DFT results

Crystal & Space group & System & Theory & Remark & Result & measured \\
\hline
Hg1 Mg1 Te3 Zn1 & Imm2, #44 & - & DFT (PBEsol) & - & calculated lowest direct band-gap energy E_dir 0.727 eV & - \\
Al2 Ga3 N2 P3 & Cm, #8 & - & SevenNet-0 (machine-learned potential) & - & E_f -0.40 eV atom⁻¹ & - \\
Al1 Au6 & R-3, #148 & pressure: 5 GPa & r2SCAN meta-GGA & - & atomic volume 16.8 A^3/atom & - \\
Ag5 Co6 Nb1 & Cmmm, #65 & - & DFT (PBEsol) & - & electronic DOS in a window of about ±0.4 eV centered on the Fermi energy 1.219 states/eV per atom; DOS spin polarization near EF -67.24 %; G_Hill 66.30 GPa; Hill Young's modulus EH 175.4 GPa; maximum site-projected spin moment 1.333 μ_B; νH 0.323 & - \\
Cd2 Mg1 Ni2 O5 & Cm, #8 & - & r2SCAN meta-GGA & - & E_f -1.34 eV atom⁻¹ & - \\
ZrAuIn & P-42m & - & optB86b-vdW & doubtful: it includes the strain energy of another functional's geometry & relative energy vs. F-43m ordering 237.0 meV per atom & - \\
F5 I1 & Cmc21, #36 & pressure: 3 GPa & MS1 & - & calculated E_gap 4.91 eV & - \\
Ge2 Li2 Se3 & C2/m, #12 & - & PET-MAD-S 1.6 (machine-learned potential) & - & atomic volume 23.5 A^3/atom & - \\
antiperovskite Sc3InN & Pm-3m & +2.4% biaxial strain in the (111) plane & PET-OMAD-S (machine-learned potential) & - & atomic volume 17.8 A^3/atom & unstrained Sc3InN (Pm-3m): volume = 17.60 Å³/atom (diffraction) \\
Ru8 W1 & I4/mmm, #139 & - & LAK & doubtful: it includes the strain energy of another functional's geometry & E_f 0.12 eV atom⁻¹ & - \\
B8 Nb1 V7 & C2, #5 & - & v2-sregTM & - & electronic DOS in a window of about ±0.4 eV centered on the Fermi energy 0.356 states/eV per atom & - \\
Bi1 Ca1 F6 & P-3, #147 & - & WC & doubtful: it includes the strain energy of another functional's geometry & E_f -2.62 eV atom⁻¹ & - \\